Calculated properties

PBEsol predicts that InAlN2 (P3m1) has a V/N of 12.9 Å³/atom.
GW (G0W0 from PBE) gives MgZn$_{2}$O$_{3}$ (P3m1) a calculated band gap of 2.74 eV. Experimentally, MgZn2O3 (alloy, P63mc) has a band gap of 3.99 eV (film, optical transmission).
vdW-DF-cx gives InB$_{3}$Sb$_{4}$ (P$\bar{4}$3m) a minimum optical phonon frequency ω$_{min}$ at the Γ point (imaginary modes negative) of 70.94 cm^-1.
PBEsol gives TiSi$_{2}$C$_{3}$ (Cmc2$_{1}$) (remark: doubtful) a mean electronic dielectric constant ε$_{∞}$ of 11.43 and an orientationally averaged refractive index in the long-wavelength limit of 3.380.
PBEsol gives B2 RuZr (Pm-3m) an incompressibility of 199 GPa.
PBE gives Ca$_{2}$PbHf$_{3}$O$_{9}$ (P4/mmm) a ΔE$_{f}$ of -3.03 eV per atom.
PET-OMat-S (machine-learned potential) predicts that GeSi2C3 (I-4m2) has an elastic modulus C$_{44}$ of 206.3 GPa.
PBE predicts that Hf$_{3}$ZrN$_{4}$ (Cmmm) (+2% (001) biaxial strain) has an electronic DOS in a window of about ±0.2 eV centered on the Fermi energy of 0.333 states/eV per atom, an E$_{strain}$ of 14.15 meV/atom and an average in-plane normal stress (+ tensile, − compressive) of 9.404 GPa.
TPSS predicts that GeSi$_{3}$O$_{8}$ (P321) (remark: doubtful: it includes the strain energy of another functional's geometry) has a total-energy difference E − E(ordered P3) of 0.188 meV/atom.
PBEsol predicts that AgGaV$_{2}$O$_{6}$ (P4/mmm) (in the AgInV$_{2}$O$_{6}$ lattice) has an electronic DOS in a window of about ±0.2 eV centered on the Fermi energy of 0.305 states/eV per atom.
PBE gives InGa$_{3}$O$_{6}$ (Cm) (+4.5% (001) biaxial strain) a calculated band gap of 0.99 eV. As measured, In0.5Ga1.5O3 (alloy, monoclinic beta-Ga2O3 type (dominant), C2/m) has a band gap of 4.55 eV (film).
PBEsol predicts that Hf$_{3}$SiO$_{8}$ (Immm) has a V/N of 11.1 Å³/atom.
PBEsol predicts that Be$_{3}$CdO$_{4}$ (Pm) (-1.5% (001) biaxial strain) has a V/N of 9.3 Å³/atom.
optB86b-vdW gives AgPt3Au2 (C2) (+1.6% biaxial strain in the (001) plane) an electronic DOS in a window of about ±0.2 eV centered on the Fermi energy of 0.728 states/eV per atom.
PBE predicts that Ba$_{2}$GaTaO$_{6}$ (P4/mmm) has a minimum optical phonon frequency ω$_{min}$ at the Γ point (imaginary modes negative) of 66.86 cm^-1.
LDA gives Co$_{5}$CuSn$_{6}$ (P$\bar{3}$m1) a V/N of 16.3 Å³/atom.